Calculated properties

According to r2SCANh, LiTaO2 in Cm has a calculated band gap of 1.22 eV.
At the DFT (r2SCAN) level, SmPaO4 in I4_1/amd (remark: 4f levels left out) shows a calculated band gap of 3.17 eV.
According to optB86b-vdW, Bi2Ge3Te6 in R3m has a calculated band gap of 0.00 eV. Measurements on Bi2Ge3Te6 (R-3m) find a band gap of 0.24 eV (0 K).
According to r2SCANh, WSb2O6 in P1 has a calculated band gap of 2.61 eV. When WSb2O6 (P-1) is measured, the band gap is 2.38 eV (nanostructure, UV-vis absorption edge of a suspension).
At the DD-r2SCANH with spin-orbit coupling level, LiSbO3 in R-3 shows a calculated band gap of 6.50 eV.
At the r2SCAN+rVV10 level, Al3SbTe3 in R3m shows a calculated band gap of 1.11 eV.
According to DFT (r2SCAN), Zn2ZrON2 in P6_3mc has a calculated band gap of 2.28 eV.
At the hybrid DFT (HSE06) level, ordered Sn0.1Si0.9 in I-4m2 shows a calculated band gap of 0.79 eV.
At the DFT (r2SCAN) level, YHfF7 in P2_1 shows a calculated band gap of 7.59 eV.
At the hybrid DFT (HSE06) level, AlGeTe in P-3m1 shows a calculated band gap of 1.18 eV.
At the r2SCANh level, Ca16Ti15TeO48 in P-1 (NM calculation) shows a calculated band gap of 1.46 eV.
At the vdW-DF-cx level, SnNF in P-3m1 shows a calculated band gap of 1.37 eV.
According to DFT (r2SCAN), ZrNbSe in P4/nmm has a calculated band gap of 0.00 eV.
According to r2SCANh, TiZn16Sn7Si8As32 in P-4 has a calculated band gap of 1.55 eV.
According to DFT (r2SCAN), Sb2O3 in R-3c has a calculated band gap of 2.86 eV. Measurements on Sb2O3 (Fd-3m) find an optical gap of 4.0 eV (roughly, for indirect transitions, at an unstated temperature, by optical measurements).
According to r2SCAN+rVV10, Sb2TeSe2 in R-3m has a calculated band gap of 0.51 eV.
According to hybrid DFT (HSE06), Ga2Si5O13 in C2/c has a calculated band gap of 6.74 eV.
At the hybrid DFT (HSE06) level, K8Sr8Sn8HCl38F in P1 shows a calculated band gap of 3.86 eV.
According to hybrid DFT (HSE06), V3(BO3)2 in R-3 has a calculated band gap of 3.89 eV.
According to hybrid DFT (HSE06), Li2SrBr4 in C2/m has a calculated band gap of 5.80 eV.
At the hybrid DFT (HSE06) level, Sn2GeO6 in P21/c shows a calculated band gap of 3.02 eV.
According to hybrid DFT (HSE06), Cs2MgTe2 in P-4m2 has a calculated band gap of 2.00 eV.
According to evGW0, Zn2SiO4 phase II has a calculated band gap of 6.08 eV. In the lab, Zn2SiO4 (willemite, R-3) shows a band gap of 5.4 eV.
According to DFT (r2SCAN), Zn16In2O19 in Immm has a calculated band gap of 1.13 eV.